TaNb2Ru9 [P4/mmm], -1.6% uniaxial strain along [110] by DFT (PBE) -> density of electronic states g(E) within roughly 0.4 eV on either side of the Fermi level 1.113 states/eV per atom, strain-induced change in total energy 4.514 meV/atom, uniaxial stress (tension positive) -6.187 GPa
klockmannite CuSe [P63/mmc], at 10 GPa by DFT (PBEsol) -> density of electronic states g(E) within roughly 0.4 eV on either side of the Fermi level 0.288 states/eV per atom
trigonal NbSi5C3Ge3 [P3m1], +3.6% biaxial strain in (0001), no Poisson relaxation by rSCAN -> density of electronic states g(E) within roughly 0.4 eV on either side of the Fermi level 0.256 states/eV per atom
orthorhombic TaW3Se8 [Pmm2], -1.5% (010) biaxial strain by PBE+D3(BJ) (remark: doubtful) -> density of electronic states g(E) within roughly 0.4 eV on either side of the Fermi level 0.271 states/eV per atom
MnPd2Sb [Pm-3m] by TPSS -> density of electronic states g(E) within roughly 0.4 eV on either side of the Fermi level 0.406 states/eV per atom, spin polarization P close to the Fermi level -8.64 %, maximum local spin moment 3.962 μB; vs lab value: MnPd2Sb (Fm-3m): ordered moment = 4.4 μB (for Mn, magnetic and neutron diffraction study)
cubic metallic lithium [Fm-3m] by DFT-LDA -> density of electronic states g(E) within roughly 0.4 eV on either side of the Fermi level 0.472 states/eV per atom, ΔE relative to R-3m 4.16 meV/atom
orthorhombic Au2ZnSnSe4 [Aem2] by DFT (r2SCAN) -> density of electronic states g(E) within roughly 0.4 eV on either side of the Fermi level 0.251 states/eV per atom
tetragonal LiPbTiH6 [I-4m2] by AM05 (remark: doubtful: the average over energy may be far from the value at the Fermi level itself, and can even change the other way) -> density of electronic states g(E) within roughly 0.4 eV on either side of the Fermi level 0.335 states/eV per atom, spin polarization P close to the Fermi level 31.34 %
trigonal Ta2HfNbCo6Ga2 [P3m1] by DFT (PBEsol) -> density of electronic states g(E) within roughly 0.4 eV on either side of the Fermi level 1.245 states/eV per atom
tetragonal Bi3TiAl2O9 [P4/mmm], under 12 GPa by DFT-LDA -> density of electronic states g(E) within roughly 0.4 eV on either side of the Fermi level 0.181 states/eV per atom
NbW3O8 [Cmmm] by DFT (PBE) -> density of electronic states g(E) within roughly 0.4 eV on either side of the Fermi level 0.325 states/eV per atom
orthorhombic TiVCo2Si2 [Pmn2_1], -0.75% (001) biaxial strain by DFT-LDA -> density of electronic states g(E) within roughly 0.4 eV on either side of the Fermi level 0.818 states/eV per atom
KIr4O8 [I4/m], -1% biaxial strain in the (001) plane by DFT (PBE) (remark: doubtful) -> density of electronic states g(E) within roughly 0.4 eV on either side of the Fermi level 0.532 states/eV per atom
Ba2TaSnO6 [P4/mmm], +4.5% biaxial strain in the (001) plane by DFT (PBE) (remark: doubtful) -> density of electronic states g(E) within roughly 0.4 eV on either side of the Fermi level 0.177 states/eV per atom
Sr3Rh2S7 [I4/mmm] by DFT (PBEsol) -> density of electronic states g(E) within roughly 0.4 eV on either side of the Fermi level 0.516 states/eV per atom
monoclinic Ta2NbWO8 [C2/m], +2.4% (001) biaxial strain by AM05 -> density of electronic states g(E) within roughly 0.4 eV on either side of the Fermi level 0.500 states/eV per atom